DFT results

When trigonal Mn2CoFe3 (P-3m1) is calculated with MEAM (force field), the bulk modulus B is 173 GPa. We ran PBEsol on tetragonal Ti3Ir2Pt (P4/mmm) and found that its elastic stiffness constant C33 is 361.1 GPa, its elastic stiffness constant C44 is 87.10 GPa, its polycrystalline Poisson's ratio ν (Hill average) is 0.338, its aggregate compressional wave velocity V_P is 5.080 km s⁻¹, its isotropic aggregate V_S is 2.513 km s⁻¹ and its θ_D^el is 342.3 K. We ran HSE06 on a (1 1 0)-oriented tetragonal Nb3Au2 surface (I4/mmm) (9.5 Å slab) and found that its calculated energy band gap is 0.00 eV. We ran r2SCAN on a silicon substitutional on arsenic in triclinic Cu3As2O8 (P-1) (1-in-4 replacement) (remark: not the ground state; doubtful: two programs disagree under PBEsol) and found that its total magnetization of the cell is 5 μB. We ran PET-OMAD-S (machine-learned potential) on tetragonal Cs4ZnCd3As4 (I-42m) and found that its bulk modulus B is 21 GPa. When YbAl2Si2 (P-3m1) is calculated with PBEsol, the formation enthalpy is -0.36 eV atom⁻¹. We ran HISS on a neutral nitrogen monovacancy in trigonal TiVN (P3m1) (27-atom simulation cell) and found that its D(E) averaged from about 0.4 eV below to about 0.4 eV above E_F is 0.331 states/eV per atom. When the (100) surface of Sc5Sb4S (I4/mmm) (4.0 Å film) is calculated with r2SCAN, the D(E) averaged from about 0.2 eV below to about 0.2 eV above E_F is 0.418 states/eV per atom. We ran PBEsol on HfMn4P2 (P42/mnm) and found that its bulk modulus B is 263 GPa. When a selenium substitutional on tellurium (next to 2 Cd and 2 Mg) in tetragonal ordered Mg0.75Cd0.25Te (P-4m2) (1-in-16 replacement) is calculated with AM05, the calculated largest energy gap near the Fermi level is 1.788 eV and the calculated electronic gap between occupied and empty levels is 1.788 eV. As measured, Mg0.75Cd0.25Te (alloy, F-43m) has a band gap of 2.8 eV (film). We ran HISS on a free-standing 2D crystal of monoclinic copper(III) fluoride (CuF3) (C2/m) (2-layer) and found that its calculated energy band gap is 4.56 eV. When a (110)-cut slab of Sc2PdCu2 (about 12 Å thick, orientation given in the ordered crystal's axes, with nickel in place of the outermost copper) is calculated with HSE06, the calculated energy band gap is 0.00 eV. When monoclinic AuSn2 (C2/c) is calculated with PET-OMAD-S (machine-learned potential), the volume per atom is 23.1 Å3/atom. Measurements on AuSn2 (Pbca) find a volume of 23.88 Å³/atom (diffraction). When a neutral Zr vacancy (13-fold site) in Zr4PdAg (P4/mmm) (24-atom cell) is calculated with r2SCAN+D3(BJ), the D(E) averaged from about 0.4 eV below to about 0.4 eV above E_F is 0.736 states/eV per atom. We ran r2SCAN on a (11-20)-oriented hexagonal BiSF surface (P63mc) (6.0 Å slab) and found that its E_surf is 0.46 J/m². When tetragonal titanium orthosilicate (TiSiO4) (I41/a) is calculated with HSEsol, the calculated energy band gap is 4.07 eV. We ran PBEsol on CoTiRhSe4 (Cm) and found that its formation enthalpy is -0.68 eV atom⁻¹. When the (110) surface of CrTaC2 (P4/mmm) (8.6 Å film) is calculated with LDA (remark: doubtful: it includes the strain energy of another functional's geometry), the E_surf is 1.66 J/m². We ran r2SCAN+rVV10 on monoclinic ordered Hf0.25Zr0.75Se3 (Cm) and found that its direction-averaged hole mass m_h (harmonic mean) is 0.554 m_0 and its alloy formation enthalpy from the P21/m parent compounds HfSe3 and ZrSe3 is 0.051 meV/atom. When a (1 1 0)-oriented tetragonal BaGeAs2 surface (I-42d) (15.8 Å slab) is calculated with r2SCAN+D3(BJ)-ATM, the conduction band minimum below the vacuum level is 3.07 eV. We ran r2SCAN+SOC on the (110) surface of Ta2Mo3 (P4/mmm) (6.7 Å film) and found that its D(E) averaged from about 0.2 eV below to about 0.2 eV above E_F is 0.965 states/eV per atom. When a (0 0 1)-oriented LiInSi2O6 clinopyroxene surface (10.1 Å slab) is calculated with mBEEF (remark: doubtful: it includes the strain energy of another functional's geometry), the E_surf is 1.36 J/m². When Mo substituting for Ti (site 3 of 4) in Ti4Nb3VN8 (Cm) (1 in 12) is calculated with MS0 (remark: doubtful: it includes the strain energy of another functional's geometry), the substitution energy E_sub is 3.37 eV. We ran HISS on a (10-10)-oriented hexagonal ScCu3Ga2 surface (P63/mmc) (10.7 Å slab) and found that its D(E) averaged from about 0.2 eV below to about 0.2 eV above E_F is 0.322 states/eV per atom. We ran vdW-DF-C09 on neutral calcium on the indium site in cubic CaCu4In (F-43m) (24 atoms per supercell, pure elements as reference) (remark: doubtful: it includes the strain energy of another functional's geometry) and found that its E_form is 0.64 eV. We ran r2SCAN on cubic Cs2PoI6 (Fm-3m) and found that its volume per atom is 48.0 Å3/atom. In experiments on Cs2PoI6 (Fm-3m), the volume is 45.52 Å³/atom (diffraction). When a bromine substitutional on tellurium (2-fold site) in a sheet of germanium telluride (GeTe) (1-in-16 replacement) is calculated with LDA (remark: doubtful: it includes the strain energy of another functional's geometry), the substitution energy E_sub is -0.68 eV. We ran r2SCAN+rVV10 on a free-standing 2D crystal of rhombohedral VP2S6 (R3) (1-layer slab) and found that its formation enthalpy is -0.51 eV atom⁻¹. We ran HSE06 on monoclinic HfZr3V4C6N2 (Pm) and found that its volume per atom is 10.5 Å3/atom. We ran SG4 on a (1 0 0)-oriented orthorhombic Sr2Ga3 surface (Fdd2) (7.8 Å slab) and found that its vacuum work function is 2.46 eV. When an indium substitutional on mercury in cubic mercuric fluoride (HgF2) (Fm-3m) (1-in-16 replacement) is calculated with r2SCAN+D3(BJ)-ATM, the substitution energy E_sub is -4.13 eV. We ran r2SCAN on an arsenic substitutional on magnesium in orthorhombic magnesium germanium nitride (Pna21) (x_As = 25%) and found that its unit-cell parameter a is 5.597 Å, its unit-cell edge length b is 6.622 Å, its unit cell dimension c is 5.301 Å and its volumetric strain based on volume per atom is 4.526 %.